Simulation summary

According to hybrid DFT (HSE06), Li2ZnO2 in P42/nmc has a calculated band gap of 4.33 eV.
At the DD-r²SCANH with spin-orbit coupling level, tetragonal CsPb2Br5 in I4/mcm shows a calculated band gap of 4.06 eV. In experiments on it, the optical gap is 3.8 eV (powder, diffuse reflectance onset).
At the HSE06+D3 level, YSBr in Pmmn shows a calculated band gap of 3.79 eV.
According to hybrid DFT (HSE06), CsLa(CN2)2 in #166 has a calculated band gap of 4.16 eV.
According to hybrid DFT (HSE06), Na2HgSiS4 in #82 has a calculated band gap of 3.26 eV.
According to DFT-PBEsol, MgTiO(PO4)F in #19 has a calculated band gap of 2.96 eV.
At the hybrid DFT (HSE06) level, K2Mg(SeO3)2 in #166 shows a calculated band gap of 6.08 eV.
At the vdW-DF3-opt2 level, Y2IrBr2 in #194 shows a calculated band gap of 0.00 eV.
At the GW (G0W0@r²SCAN) level, InGaSe2S in #9 shows a calculated band gap of 2.15 eV.
According to DFT (r2SCAN), LiBaI3 in Pm-3m has a calculated band gap of 3.06 eV.
According to G0W0 with spin-orbit coupling, BaAu2O4 in #88 has a calculated band gap of 3.09 eV.
According to hybrid DFT (HSE06), K4CaZnTe4 in I222 has a calculated band gap of 2.95 eV.
According to DD-RSH-CAM with spin-orbit coupling, Ba2BiNbO6 in #148 has a calculated band gap of 3.38 eV. Experiment gives Ba2BiNbO6 (double perovskite, R-3) a band gap of 2.8 eV (film, 300 K, UV-vis-NIR absorption).
According to DD-r²SCANH, CaSc2S4 in #63 has a calculated band gap of 1.98 eV.
At the hybrid DFT (HSE06) level, Li3YBr6 in #12 shows a calculated band gap of 5.28 eV.
According to DFT (r2SCAN), Ga4Sb2O9 in P-3c1 has a calculated band gap of 3.78 eV.